When SrSnMoO₆ (space group P312) is calculated with r2SCAN, the electron effective mass is 0.85 m₀.
When BaSrTi₂O₆ (space group Pmm2) (under uniaxial strain of +2.4% in the [001] direction) is calculated with HSE06, the calculated Eg^dir is 3.836 eV. Experimentally, BaSrTi2O6 (alloy, Pm-3m) has a smallest direct gap of 3.96 eV (film, optical transmittance).